DFT results

Crystal	Symmetry	Case	Method	Volume per atom [Å³/atom]	observed
Al₅NiCuCo₂Ru	Amm2, no. 38	-	r2SCAN meta-GGA	12.1	-
UCs₂O₂Cl₄	C2/m, no. 12	-	PET-OMat-S+D3(BJ) (machine-learned potential)	29.3	volume = 29.24 Å³/atom (diffraction)
OsK₂O₂F₄	C2/m, no. 12	-	MACE-MPA-0 (machine-learned potential)	16.8	-
SnZnCu₂S₃Se	Cc, no. 9	(001) in-plane biaxial strain of +2%	SG4	20.6	-